* inverse perovskite Ba3PbO: CHGNet 0.3.0 (machine-learned potential) bulk modulus 33 GPa
* CuZr [Cm]: EAM (force field) (remark: doubtful: it relaxed to a cell whose proportions differ from the given one's by over 8%) volume 18.2 Å³ per atom
* cubic SrTiO3, at 8 GPa: DFT-PBE (remark: doubtful) lowest optical phonon at the zone centre (negative if imaginary) 56.15 cm⁻¹
* Y2Re4SiGeC2 [Amm2]: DFT-PBE density of states within about 0.2 eV of the Fermi level 0.471 states/eV per atom
* Hg4ZnSeTe4 [I-4]: SevenNet-l3i5 (machine-learned potential) elastic constant C44 19.92 GPa, Poisson's ratio (Hill average) 0.339, longitudinal speed of sound in a polycrystal 2.784 km/s, transverse speed of sound in a polycrystal 1.374 km/s, elastic Debye temperature 141.7 K
* PbO, ultrathin sheet: DFT-PBE electron affinity 1.94 eV
* Cu3In2AlO6 [P-3m1]: DFT-PBEsol lattice constant a 3.150 Å, lattice constant c 17.34 Å, density 6.056 g/cm³, mean distance to the nearest neighbour 1.901 Å, shortest distance from O to its first shell of neighbours 1.832 Å, longest distance from O to its first shell of neighbours 2.020 Å
* alpha-BiB3O6 [C2], -1.6% uniaxial strain along [001]: DFT-PBEsol volume 11.4 Å³ per atom; vs experimental value: unstrained BiB3O6 (C2): volume = 11.13 Å³/atom (diffraction)
* NbMoN2 [P-6m2]: DFT-PBE formation energy -0.72 eV per atom
* HfSi2N4 [Cc], -3.6% uniaxial strain along [100], other dimensions held: PBE0@PBE calculated smallest direct gap 3.969 eV
* Cs3CuF5 [P4/mbm]: DFT-r2SCAN formation energy -2.60 eV per atom
* Sr2HfTiO6 [Amm2]: DFT (LDA) volume 12.6 Å³ per atom
* Ga2Se2Te, ultrathin sheet: DFT-PBE (remark: doubtful: it includes the strain energy of another functional's geometry) formation energy -0.33 eV per atom
* Pb2SnHgTe4 [I4/mmm]: DFT-r2SCAN calculated band gap 0.00 eV
* HfNb4N5 [Immm], at 4 GPa: SevenNet-l3i5 (machine-learned potential) volume 11.0 Å³ per atom
* TaTi4C5 [R-3m], -1.5% biaxial strain in the (0001) plane: DFT-PBEsol density of states within about 0.2 eV of the Fermi level 0.223 states/eV per atom, energy relative to the unstrained cell 8.954 meV/atom, mean in-plane stress, positive in tension -9.515 GPa